[DFT-LDA] Ga6Co5 (Immm, #71), (001) face, 6.0 Å film: computed band gap = 0.0 eV
[GGA-PBEsol] CdHg2S3 (Imm2), (100) surface, 12.4 Å film: computed band gap = 0.7 eV
[HSE] InAl5Mn2Ba2 (I4/mmm, #139): computed band gap = 0.0 eV
[HSE] Nb4Fe2NiPtSn4 (I-4): computed band gap = 0.8 eV
[r²SCAN] tungsten diboride (WB2) (R-3m, #166), (10-11) face, 12.3 Å film: computed band gap = 0.0 eV; vs observed: bulk WB2 (P63/mmc): band gap 0 eV (metallic, no gap)
[r²SCAN] IrZrScMg (F-43m, #216): computed band gap = 0.0 eV
[r²SCAN] Co4NbTi3Si4 (Pm, #6): computed band gap = 0.0 eV
[HSEsol] magnesium sulfide (MgS) (I-43m, #217): computed band gap = 4.4 eV